Simulation summary

- TaTi$_3$Si$_4$ [Pmmm, No. 47], (001) biaxial strain, ε = +4.5%: optB86b-vdW density of states within about 0.2 eV of the Fermi energy 0.607 states/eV per atom, E$_{strain}$ 24.13 meV per atom, average in-plane stress (σ$_{xx}$ + σ$_{yy}$)/2 (tensile > 0) 5.920 GPa
- Fe$_5$Co$_3$Pt$_2$ [P4/mmm, No. 123]: GGA-PBE density of states within about 0.2 eV of the Fermi energy 0.671 states/eV per atom, spin polarization near E$_F$ -53.46 %, maximum spin magnetic moment on a single atom 3.143 μ_B
- CuZr [Cmcm, No. 63], (100) biaxial strain, ε$_∥$ = +3%, ε$_⊥$ = 0: optB86b-vdW density of states within about 0.2 eV of the Fermi energy 1.043 states/eV per atom, mean Fermi velocity ⟨v$_F$⟩ 2.264 10⁵ m/s
- NbAg [P4/nmm, No. 129], (001) biaxial strain, ε = -0.5%: r²SCAN density of states within about 0.2 eV of the Fermi energy 0.739 states/eV per atom, mean Fermi velocity ⟨v$_F$⟩ 4.254 10⁵ m/s, E$_{strain}$ 0.603 meV per atom, average in-plane stress (σ$_{xx}$ + σ$_{yy}$)/2 (tensile > 0) -1.136 GPa
- Hf2CN [R-3m], on the lattice of Ti2CN: rSCAN density of states within about 0.2 eV of the Fermi energy 0.183 states/eV per atom
- AgLiMnS$_2$ [I-4m2, No. 119], in the unit cell of AgLiZnS$_2$: GGA-PBEsol density of states within about 0.2 eV of the Fermi energy 0.327 states/eV per atom, spin polarization near E$_F$ 22.89 %, maximum spin magnetic moment on a single atom 3.882 μ_B
- Na2PtGeO4 [P-3m1], on the lattice of Na2NiGeO4: GGA-PBEsol density of states within about 0.2 eV of the Fermi energy 0.440 states/eV per atom
- Mo2Co [Fm-3m], at 1.5 GPa: GGA-PBE density of states within about 0.2 eV of the Fermi energy 1.227 states/eV per atom, mean Fermi velocity ⟨v$_F$⟩ 3.456 10⁵ m/s
- YSc [P-6m2]: PBEsol+SOC density of states within about 0.2 eV of the Fermi energy 1.958 states/eV per atom, mean Fermi velocity ⟨v$_F$⟩ 2.357 10⁵ m/s
- SnSb$_2$Se$_2$Te$_2$ [R-3m, No. 166], (0001) biaxial strain, ε = +1.6%: r²SCAN density of states within about 0.2 eV of the Fermi energy 0.360 states/eV per atom, average in-plane stress (σ$_{xx}$ + σ$_{yy}$)/2 (tensile > 0) 1.062 GPa
- ScVGe$_4$ [F222, No. 22]: rSCAN density of states within about 0.2 eV of the Fermi energy 0.391 states/eV per atom
- AgLiO [P4/mmm, No. 123], under 2.5 GPa pressure: revPBE (remark: doubtful) density of states within about 0.2 eV of the Fermi energy 0.085 states/eV per atom
- LiAg$_2$Sb [Fm-3m, No. 225]: WC density of states within about 0.2 eV of the Fermi energy 0.120 states/eV per atom
- Li$_2$NiAlO$_4$ [C2/m, No. 12], (001) biaxial strain, ε = -0.75%: GGA-PBEsol density of states within about 0.2 eV of the Fermi energy 0.275 states/eV per atom, spin polarization near E$_F$ 99.85 %, maximum spin magnetic moment on a single atom 0.741 μ_B, E$_{strain}$ 0.885 meV per atom, average in-plane stress (σ$_{xx}$ + σ$_{yy}$)/2 (tensile > 0) -1.982 GPa
- ordered PtSb$_{0.5}$As$_{0.5}$ [P-6m2, No. 187], (0001) biaxial strain, ε = +2%: r²SCAN (remark: doubtful: the average over energy may be far from the value at the Fermi level itself, and can even change the other way) density of states within about 0.2 eV of the Fermi energy 0.432 states/eV per atom
- ZrCo$_3$B$_2$ [P6/mmm, No. 191], -1% uniaxial strain parallel to [11-20]: GGA-PBE density of states within about 0.2 eV of the Fermi energy 0.559 states/eV per atom, E$_{strain}$ 0.912 meV per atom, uniaxial stress (tension positive) -3.014 GPa
- Mn3Fe3Sn2 [P-6m2], +1% biaxial strain in the (0001) plane: GGA-PBEsol density of states within about 0.2 eV of the Fermi energy 0.771 states/eV per atom, spin polarization near E$_F$ 27.31 %, maximum spin magnetic moment on a single atom 1.888 μ_B, E$_{strain}$ 2.249 meV per atom, average in-plane stress (σ$_{xx}$ + σ$_{yy}$)/2 (tensile > 0) 2.807 GPa
- ordered Si$_{0.5}$Sn$_{0.5}$ [P-3m1, No. 164]: DFT-LDA (remark: doubtful) density of states within about 0.2 eV of the Fermi energy 0.283 states/eV per atom
- L10 FePt [P4/mmm, No. 123]: GGA-PBEsol density of states within about 0.2 eV of the Fermi energy 0.642 states/eV per atom, mean Fermi velocity ⟨v$_F$⟩ 5.194 10⁵ m/s, spin polarization near E$_F$ -35.41 %, maximum spin magnetic moment on a single atom 2.837 μ_B, isotropically averaged Drude plasma energy 6.611 eV, unscreened plasma energy in the basal plane 6.840 eV [lab value: ordered moment 2.8 μB (for Fe, by neutron diffraction, on a bulk sample)]
- LiPtF6 [R-3], +1.5% biaxial strain in the (0001) plane, other dimensions held: GGA-PBEsol density of states within about 0.2 eV of the Fermi energy 0.977 states/eV per atom, E$_{strain}$ -0.418 meV per atom, average in-plane stress (σ$_{xx}$ + σ$_{yy}$)/2 (tensile > 0) 0.501 GPa
- GaSb$_2$P$_3$ [I-4m2, No. 119], in the unit cell of GaAl$_2$P$_3$: GGA-PBE density of states within about 0.2 eV of the Fermi energy 0.588 states/eV per atom
- Ta$_2$W$_3$C$_2$N$_3$ [P3m1, No. 156]: GGA-PBEsol density of states within about 0.2 eV of the Fermi energy 0.176 states/eV per atom
- SrNbSbS$_6$ [P312, No. 149], -1.5% uniaxial strain parallel to [0001]: r²SCAN+rVV10+SOC (remark: doubtful) density of states within about 0.2 eV of the Fermi energy 0.051 states/eV per atom
- ScVH$_2$ [Pmmm, No. 47], in the unit cell of ScNbH$_2$: GGA-PBEsol density of states within about 0.2 eV of the Fermi energy 0.599 states/eV per atom
- CaCu$_2$P$_2$ [I4/mmm, No. 139]: r²SCAN density of states within about 0.2 eV of the Fermi energy 0.273 states/eV per atom
- VWS2Se2 [P-6m2], on the lattice of TaWS2Se2: DFT-LDA density of states within about 0.2 eV of the Fermi energy 0.454 states/eV per atom, spin polarization near E$_F$ -8.56 %, maximum spin magnetic moment on a single atom 0.426 μ_B
- BiTaTe2Se2, sheet: DFT-LDA (remark: doubtful) density of states within about 0.2 eV of the Fermi energy 0.294 states/eV per atom
- Co$_2$Cu$_3$ [R-3m, No. 166], (0001) biaxial strain, ε = -1.5%: GGA-PBEsol density of states within about 0.2 eV of the Fermi energy 0.865 states/eV per atom, spin polarization near E$_F$ -58.87 %, maximum spin magnetic moment on a single atom 1.500 μ_B, E$_{strain}$ 6.903 meV per atom, average in-plane stress (σ$_{xx}$ + σ$_{yy}$)/2 (tensile > 0) -6.793 GPa
- PbPd$_2$O$_3$ [Cmmm, No. 65]: LDA+U density of states within about 0.2 eV of the Fermi energy 0.676 states/eV per atom
- FePtNi6 [P4/mmm], +3% uniaxial strain along [110], other dimensions held: GGA-PBE density of states within about 0.2 eV of the Fermi energy 1.281 states/eV per atom, spin polarization near E$_F$ -67.91 %, maximum spin magnetic moment on a single atom 2.911 μ_B, E$_{strain}$ 10.54 meV per atom, uniaxial stress (tension positive) 8.990 GPa
- TaW$_3$Ag [Cm, No. 8], -1% uniaxial strain parallel to [001]: r²SCAN+rVV10 (remark: doubtful: the average over energy may be far from the value at the Fermi level itself, and can even change the other way) density of states within about 0.2 eV of the Fermi energy 0.621 states/eV per atom
- TaW$_3$N$_4$ [P-3m1, No. 164]: GGA-PBE density of states within about 0.2 eV of the Fermi energy 0.298 states/eV per atom